r²SCAN run on L11 CoPt [R-3m] finished: energy of formation = -0.05 eV/atom; vs observed: CoPt (P4/mmm): formation enthalpy = -26.8 kJ/mol (ordered)
r2SCAN+rVV10 run on BiSb3Te6 [R3m] finished: energy of formation = -0.17 eV/atom
PBE0 run on Ca15Rh(O2)16 [I4/mmm] finished: energy of formation = -1.76 eV/atom
r²SCAN run on Co2MnSn [Fm-3m] finished: energy of formation = -0.13 eV/atom; vs observed: formation enthalpy = -62.41 kJ/mol (powder, 298 K, high-temperature direct synthesis calorimetry)